Computed values

Calculations on Ni3C [R-3c] with DFT-r2SCAN yield a lattice parameter a (hexagonal setting) of 4.551 Å and a c (hexagonal axes) of 12.833 Å.
Calculations on La-doped wurtzite Al0.75Sc0.25N with La on 16.7% of cation sites ((0001) film at -1% biaxial strain, one quasi-random Al28Sc12La8N48 cell) with DFT-r2SCAN (remark: not checked against measurements) yield a unit-cell dimension a of 3.336 Å and a unit-cell edge c of 5.274 Å.
With DFT-PBEsol, we obtain for layered hexagonal (held flat) AlN with Sc on 41.7% of the cation sites (clamped to the wurtzite phase's (0001) plane at +2% biaxial strain, one quasi-random Al28Sc20N48 cell) (remark: not checked against measurements) a unit-cell dimension a of 3.385 Å and a unit-cell edge c of 4.377 Å.
Calculations on polar orthorhombic (Pca21) Hf0.5Zr0.5O2 with Ga on 6.25% of the cation sites and Ta on 6.25% of the cation sites (stress-free, one quasi-random Hf14Zr14Ga2Ta2O64 cell) with DFT-HSE06 (remark: not checked against measurements) yield a unit-cell dimension a of 5.267 Å, a cell parameter b of 5.016 Å and a unit-cell edge c of 5.054 Å.
With r2SCAN+rVV10, we obtain for a (100) superlattice of rutile TiO2 and HfO2 (2 and 1 cation planes in turn, stress-free, space group Pnn2, the ideal rutile cell's axes) (remark: not checked against measurements; the rutile cell can't hold a distortion that may lower it) a length of lattice vector a of 4.659 Å, a unit-cell edge length b of 4.656 Å, a cell parameter along the c axis of 3.070 Å and a formula-unit volume of 33.30 Å3.
Calculations on polar orthorhombic (Pca21) Hf0.5Zr0.5O2 with Gd on 6.25% of the cation sites and compensating vacancies on 1.56% of the O sites ((111) film at -1% biaxial strain, one quasi-random Hf15Zr15Gd2O63 cell) with DFT-PBEsol (remark: not checked against measurements) yield a unit-cell dimension a of 5.230 Å, a cell parameter b of 5.038 Å and a unit-cell edge c of 5.081 Å.
Calculations on the yttrium cobalt boride YCo2B2 [I4/mmm] with DFT-r2SCAN yield a length of lattice vector a of 3.531 Å and a unit-cell edge length c of 9.423 Å. When it is measured, a = 3.562, c = 9.346 Å (body-centred tetragonal, polycrystal, XRD Rietveld refinement).
Calculations on Lu-doped wurtzite AlN with Lu on 4.17% of cation sites (stress-free, one quasi-random Al46Lu2N48 cell) with r2SCAN+rVV10 (remark: not checked against measurements) yield a unit-cell dimension a of 3.129 Å and a unit-cell edge c of 4.996 Å.
Calculations on Ruddlesden-Popper Sr3Ti2O7 with 2 Sr replaced by Ba per 2 formula units (lowest arrangement found, stress-free, space group I4/mmm, the ideal Ruddlesden-Popper cell's axes a ≤ b) with r2SCAN+rVV10 (remark: not checked against measurements) yield a length of lattice vector a of 3.932 Å, a unit-cell edge length b of 3.932 Å, a cell parameter along the c axis of 20.473 Å, a formula-unit volume of 158.29 Å3 and an avg. ∠M–X–M (X = anion linking MX₆ octahedra) of 179.6 deg.
Calculations on rutile TiO2 with 1 Sc for Ti and 1 interstitial H in 8 formula units (lowest arrangement found, stress-free, space group P1, the ideal rutile cell's axes a ≤ b) with DFT-PBEsol (remark: not checked against measurements) yield a length of lattice vector a of 4.571 Å, a unit-cell edge length b of 4.697 Å, a cell parameter along the c axis of 2.982 Å, a formula-unit volume of 32.00 Å3 and a largest departure of a unit-cell angle from 90° of 1.6 deg.
Calculations on ZrO2:Ce (Pca2₁, Ce on 6.25% of cation sites) ((001) film at 0% biaxial strain, one quasi-random Zr30Ce2O64 cell) with DFT (LDA) (remark: not checked against measurements) yield a unit-cell dimension a of 5.229 Å, a cell parameter b of 5.043 Å and a unit-cell edge c of 5.059 Å.
With DFT-r2SCAN, we obtain for the barium palladium arsenide BaPdAs2 [Cmcm] (axes c < a < b) a length of lattice vector a of 4.724 Å, a cell parameter along the b axis of 17.341 Å and a unit-cell edge length c of 4.613 Å. Experimentally, it has a = 4.678, b = 17.33, c = 4.574 Å (X-ray diffraction, on the paper's own axes).
Calculations on polar orthorhombic (Pca21) Hf0.5Zr0.5O2 with La on 6.25% of the cation sites, Ga on 6.25% of the cation sites and compensating vacancies on 3.12% of the O sites (stress-free, one quasi-random Hf14Zr14La2Ga2O62 cell) with DFT (LDA) (remark: not checked against measurements) yield a unit-cell dimension a of 5.206 Å, a cell parameter b of 4.998 Å and a unit-cell edge c of 5.063 Å.
Calculations on intermetallic Li2MgIn [Fm-3m] with RPBE yield a length of lattice vector a of 6.8187 Å.
With r2SCAN+rVV10, we obtain for the Ruddlesden–Popper (RP) compound Sr3Ti2O7 ((001) film clamped to the lattice of SrRuO3, space group I4/mmm, the ideal Ruddlesden-Popper cell's axes a ≤ b) (remark: not checked against measurements) a length of lattice vector a of 3.910 Å, a unit-cell edge length b of 3.910 Å, a cell parameter along the c axis of 20.228 Å, a formula-unit volume of 154.60 Å3 and an avg. ∠M–X–M (X = anion linking MX₆ octahedra) of 178.6 deg.